## Ba3InCoO6 in R-3c, No. 167
PBE+U results
formation energy from the elements: -2.4 eV/atom

## HfNiGeSi in Pm, No. 6
PET-OMat-S (machine-learned potential) results
formation energy from the elements: -0.3 eV/atom

## L10 FePd, ferromagnetic order
SCAN results
remark: doubtful: it includes the strain energy of another functional's geometry
formation energy from the elements: -0.2 eV/atom

## Cd2MgS2Se in P3m1, No. 156
DFT (PBE) results
formation energy from the elements: -0.9 eV/atom

## TiOHCl in Pmm2, No. 25
SevenNet-0 (machine-learned potential) results
formation energy from the elements: -1.4 eV/atom

## AuPdSn2 in P-3m1, No. 164
DFT (PBE) results
remark: doubtful: it includes the strain energy of another functional's geometry
formation energy from the elements: -0.3 eV/atom

## La2Cu9Mn3As7 in Pm, No. 6
DFT (PBE) results
formation energy from the elements: -0.3 eV/atom

## BaAlGe in P-6m2
DFT (PBEsol) results
formation energy from the elements: -0.5 eV/atom

## TaNbC2 in Cm, No. 8
DFT (PBE) results
formation energy from the elements: -0.6 eV/atom

## CrS2O6 in P21/c
PBE+U results
formation energy from the elements: -1.7 eV/atom

## NaLi2VO4 in Pmn21
PBE+U results
formation energy from the elements: -2.4 eV/atom

## TiTaAl2 in P4/mmm, No. 123
BLYP results
formation energy from the elements: -0.3 eV/atom

## SbBiNAs in R3m
PBE+D3(BJ) results
formation energy from the elements: 0.4 eV/atom

## PbZn3Se2Te2 in Pm
DFT-LDA results
remark: doubtful: it includes the strain energy of another functional's geometry
formation energy from the elements: -0.4 eV/atom

## 27R-SiC
r2SCAN meta-GGA results
remark: doubtful: it includes the strain energy of another functional's geometry
formation energy from the elements: -0.4 eV/atom
experiment: SiC (phase not stated): formation enthalpy = -65.3 kJ/mol (298 K, marked uncertain)

## Mo2SeTe3 in P3m1, No. 156
DFT (PBEsol) results
remark: doubtful: it includes the strain energy of another functional's geometry
formation energy from the elements: -0.3 eV/atom

## Al5PAs4 in I-4m2, No. 119
DFT (PBEsol) results
remark: doubtful: it includes the strain energy of another functional's geometry
formation energy from the elements: -0.5 eV/atom

## AgAl in P-6m2, No. 187
MACE-MPA-0 (machine-learned potential) results
formation energy from the elements: 0.0 eV/atom

## B2 AuCd in Pm-3m
PET-MAD-S 1.6 (machine-learned potential) results
formation energy from the elements: -0.2 eV/atom
experiment: formation enthalpy = -37.8 kJ/mol

## cubic SbNa3 in Fm-3m, No. 225
DFT (PBE) results
formation energy from the elements: -0.4 eV/atom
experiment: SbNa3 (P63/mmc): formation enthalpy = -197.6 kJ/mol

## NaBaCeNbO6 in F-43m, No. 216
MACE-MPA-0 (machine-learned potential) results
formation energy from the elements: -2.9 eV/atom

## GaAl3B4N8 in Pmm2, No. 25
r²SCAN+D3(BJ) results
remark: doubtful: it includes the strain energy of another functional's geometry
formation energy from the elements: -0.7 eV/atom

## Li4PH in I4_1/a, No. 88
PBE+D3 results
formation energy from the elements: -0.6 eV/atom

## RuFe in R-3m, No. 166
vdW-DF2 results
remark: not the ground state; doubtful: it includes the strain energy of another functional's geometry
formation energy from the elements: 0.2 eV/atom